Calculated properties

We ran PBE on a (100)-oriented surface of NbReSi4 (space group C2/m) (d_slab = 4.0 Å) and found that its work function is 4.49 eV.

When a (11-20)-oriented surface of Si2CGe (space group P3m1) (d_slab = 5.2 Å) is calculated with rev-vdW-DF2, the density of states within about 0.2 eV of the Fermi level is 0.503 states/eV per atom.

When a Ga(Si) center in E-phase TiNiSi (x_Ga = 25%) is calculated with PBEsol, the lattice constant a is 6.121 Å, the lattice constant b is 3.639 Å, the lattice constant c is 7.016 Å, the mean distance from the doped site to its 9 nearest neighbours is 2.508 Å and the change in volume per atom is 1.718 %.

In experiments on Zr (P63/mmc), the work function is 4 eV (polycrystal, preferred literature value). We ran r2SCAN on a (0001)-oriented surface of hexagonal close-packed Zr (d_slab = 10.2 Å) and found that its work function is 4.31 eV.

We ran PBE on a Fe(Ge) center (site 2 of 2) in SnGe2N4 (space group Cc) (x_Fe = 25%) and found that its net spin moment of the cell is 4 μB and its largest spin moment on one atom is 3.129 μB.

When an O(i)^0 center in ZrSiC2 (space group R3m) (relative to the pure elements, supercell of 64 atoms) is calculated with SevenNet-l3i5 (machine-learned potential), the defect formation energy is -2.42 eV.

We ran PET-MAD-S 1.6 (machine-learned potential) on Ga4AlSb5 (space group R3m) and found that its energy of formation is -0.24 eV/atom.

As measured, Fe (Im-3m) has an ordered moment of 2.2 μB (for Fe, polarized neutron diffraction). When bcc Fe (space group Im-3m) is calculated with PBEsol, the density of states within about 0.2 eV of the Fermi level is 0.978 states/eV per atom, the mean Fermi velocity is 3.934 10⁵ m/s, the spin polarisation near the Fermi level is 45.64 % and the largest spin moment on one atom is 2.179 μB.

We ran PBEsol on a (100)-oriented surface of TiTaCo2Si2 (space group Pmn2_1) (d_slab = 5.5 Å) and found that its density of states within about 0.2 eV of the Fermi level is 0.907 states/eV per atom.

Experiment gives WS2 (R3m) an electron affinity of 3.62 eV (film, 1 layer, inverse photoemission with UPS). We ran BLYP on a 2D sheet of 2H-WS2 (space group P6_3/mmc) (3 monolayers) and found that its electron affinity is 3.75 eV.

When a C(N) center (next to 6 Hf) in Hf3TiN4 (space group R-3m) (1/16 substitution) is calculated with PET-OMAD-S (machine-learned potential), the substitution energy is 1.46 eV.

When ZnO (P63mc) is measured, the formation enthalpy is -350.46 kJ/mol (single crystal, 298.15 K, calorimetry). When B3 ZnO is calculated with PBE, the energy of formation is -1.41 eV/atom.

When Al3Sn (space group I4/mmm) is calculated with PBE, the volume is 19.7 Å³/atom.

We ran PBEsol on SiGeO4 (space group C222_1) and found that its energy of mixing from SiO2 and GeO2 in the P41212 structure is 14.33 meV/atom.

We ran PBEsol on a (001)-oriented surface of NiBi2 (space group C2/m) (d_slab = 21.8 Å) and found that its calculated band gap is 0.00 eV.

We ran AM05 on a (11-20)-oriented surface of Ga5As4Sb (space group R3m) (d_slab = 4.1 Å) and found that its electron affinity is 3.53 eV.

We ran PBEsol on a (110)-oriented surface of AgSe (space group F-43m) (d_slab = 6.2 Å) and found that its surface energy is 0.40 J/m2.

When a (111)-oriented surface of Ti3Ag (space group Pm-3m) (d_slab = 11.7 Å) is calculated with PBE (remark: doubtful: it includes the strain energy of another functional's geometry), the surface energy is 1.68 J/m2.

When a Si(As) center in B3 AlAs (1/27 substitution) is calculated with PBE, the substitution energy is 2.10 eV.

Measurements on NbN (P-6m2) find a volume of 10.44 Å³/atom (diffraction). When WC-type NbN (space group P-6m2) is calculated with PBEsol, the volume is 10.6 Å³/atom.

Experimentally, undoped NiF2 (P42/mnm) has a band gap of 9.0 eV. We ran PBEsol on a neutral Ni vacancy in rutile NiF2 (space group P42/mnm) (24-atom cell) and found that its calculated widest gap near the Fermi level is 0.965 eV and its calculated gap between filled and empty levels is 0.000 eV.

We ran PBE on a S(As) center in w-BAs ((0001)-oriented, in-plane biaxial strain of -2%, 1 of 18 sites doped) and found that its substitution energy is 1.46 eV.

As measured, KInS2 (R-3m) has a = 3.875, c = 21.794 Å (α-NaFeO2 type, normal conditions, quenched high-pressure phase). We ran r2SCAN on KInS2 (space group R-3m) and found that its lattice constant a is 3.901 Å and its lattice constant c is 21.86 Å.

We ran r2SCAN+D3(BJ)-ATM on a (11-20)-oriented surface of SnGe4Si (space group P3m1) (H-terminated 8.3 Å slab) and found that its surface energy relative to the bulk and H2 molecules is 0.317 J/m².

When Ta2AsP (space group Imm2) is calculated with PBE, the lattice constant a is 3.381 Å, the lattice constant b is 3.421 Å, the lattice constant c is 11.60 Å, the density is 11.58 g/cm³, the mean distance to the nearest neighbour is 2.561 Å and the shortest distance between two atoms is 2.532 Å.

When a N(O) center (next to 2 Nb and 1 Ti) in TiNbO4 (space group Imm2) (x_N = 25%) is calculated with AM05, the density of states within about 0.4 eV of the Fermi level is 0.000 states/eV per atom.

When a (110)-oriented surface of zincblende SnGe (H-terminated 8.6 Å slab) is calculated with PBEsol, the electron affinity is 3.78 eV.

We ran mBJ on Zr3GeSi2N8 (space group Pm) (remark: doubtful) and found that its mean electron mass is 1.01 m_e.

When a (100)-oriented surface of TaWN2 (space group Imm2) (d_slab = 5.8 Å) is calculated with PBE, the mean distance to the nearest neighbour is 2.100 Å, the distance between the film's outermost nuclei is 4.204 Å and the shortest distance between two atoms is 2.035 Å.

We ran PBE on the (11-20) surface of ScAlO3 (space group R3c) (10.2 Å film) and found that its mean distance to the nearest neighbour is 1.899 Å, its distance between the film's outermost nuclei is 9.306 Å and its shortest distance between two atoms is 1.810 Å.

When InAl2P2As (space group Imm2) is calculated with PBE (remark: doubtful: it includes the strain energy of another functional's geometry), the energy of formation is -0.48 eV/atom.

When Pt2Ga3 (P-3m1) is measured, the volume is 15.95 Å³/atom (diffraction). We ran r2SCAN on Pt2Ga3 (space group P-3m1) and found that its volume is 16.4 Å³/atom.